{"formula": "rhombohedral BiNaS2", "sg": "R-3m, No. 166", "case": "under 4.5 GPa pressure", "xc": "DFT-PBEsol", "calculated band gap [eV]": 1.4, "measured": "BiNaS2 (alloy, Fm-3m): band gap 1.4 eV (nanostructure, optical absorption)"}
{"formula": "monoclinic As2S3", "sg": "C2/m, No. 12", "case": "lattice fixed to that of As2Se3", "xc": "GW (G0W0@PBE)", "calculated band gap [eV]": 1.2, "measured": "unstrained As2S3 (amorphous): optical gap 2.27 eV"}
{"formula": "tetragonal Zr2HF", "sg": "P-4m2, No. 115", "case": "under 6 GPa pressure", "xc": "AM05", "calculated band gap [eV]": 0.0}
{"formula": "trigonal ordered Ti0.5Zr0.5S2", "sg": "P3m1, No. 156", "case": "uniaxial [11-20] strain of +1.5%, laterally clamped", "xc": "PBE+D3(BJ)", "calculated band gap [eV]": 0.3}
{"formula": "tetragonal Hf3SnPb2O9", "sg": "P4/mmm, No. 123", "case": "lattice fixed to that of Pb2SnTi3O9", "xc": "DFT-PBE", "calculated band gap [eV]": 2.1}
{"formula": "hexagonal GaTi2", "sg": "P6_3/mmc, No. 194", "case": "uniaxial strain ∥ [11-20]: -1%", "xc": "DFT (LDA)", "calculated band gap [eV]": 0.0}
{"formula": "γ-Si3N4", "sg": "Fd-3m, No. 227", "case": "under biaxial strain of +1.5% in the (001) plane", "xc": "DFT (LDA)", "calculated band gap [eV]": 3.1, "measured": "unstrained Si3N4 (Fd-3m): band gap 5.05 eV"}
{"formula": "CoCuIn2", "sg": "P4/mmm", "xc": "DFT-PBEsol", "remark": "not the ground state", "calculated band gap [eV]": 0.0}
{"formula": "trigonal ordered Si0.5Ge0.25Sn0.25", "sg": "P3m1, No. 156", "xc": "LDA+SOC", "calculated band gap [eV]": 0.0}
{"formula": "LaAl4", "sg": "I4/mmm", "xc": "DFT-PBE", "calculated band gap [eV]": 0.0}
{"formula": "In2PSb", "sg": "P3m1", "xc": "HSE03", "calculated band gap [eV]": 0.0}
{"formula": "zinc-blende AgI", "case": "under biaxial strain of -3% in the (001) plane", "xc": "GFN1-xTB (tight binding)", "calculated band gap [eV]": 2.6, "measured": "unstrained AgI (zincblende, F-43m): band gap 2.8 eV"}